{"compound": "Zn5S3Se2", "space_group": "Imm2", "system": "(100) surface plane, 3.9 Å film", "method": "N12", "calculated E_gap [eV]": 2.93}
{"compound": "K2C4N4IBr", "space_group": "C2/m", "method": "r2SCAN", "calculated E_gap [eV]": 4.99}
{"compound": "ZrTiAs2", "space_group": "P-3m1", "system": "(11-20) surface plane, 3.7 Å film", "method": "HSE06", "calculated E_gap [eV]": 0.00}
{"compound": "FePt2Ni", "space_group": "I-4m2", "system": "(100) surface plane, 7.4 Å film", "method": "LDA", "calculated E_gap [eV]": 0.00}
{"compound": "MgGeN2", "space_group": "I-42d", "system": "(110) surface plane, 6.6 Å film", "method": "rMS-RPBEl", "calculated E_gap [eV]": 2.05, "measured": "MgGeN2 (Pna21): band gap = 4.28 eV (film, optical transmittance)"}
{"compound": "FrSeO2F", "space_group": "P21/m", "system": "(010) surface plane, 9.9 Å film", "method": "r2SCAN", "calculated E_gap [eV]": 3.81}
{"compound": "La3AuGa3Ge2", "space_group": "P-62m", "system": "(10-10) surface plane, 6.3 Å film", "method": "HISS", "calculated E_gap [eV]": 0.00}
{"compound": "CoNi5Cu4", "space_group": "P4/mmm", "system": "(110) surface plane, 5.2 Å film", "method": "HSE06", "calculated E_gap [eV]": 0.00}
{"compound": "MgYPd", "space_group": "Pnma", "system": "(001) surface, 4.3 Å film", "method": "PBEsol", "calculated E_gap [eV]": 0.00}
{"compound": "Al4AsPSb2", "space_group": "C2", "method": "HSE06", "calculated E_gap [eV]": 1.77}
{"compound": "Ga2GeSe", "space_group": "I-42d", "method": "GW (G0W0 from r2SCAN)", "calculated E_gap [eV]": 1.38}
{"compound": "TaNiAl2", "space_group": "P4/mmm", "method": "HSE06", "calculated E_gap [eV]": 0.00}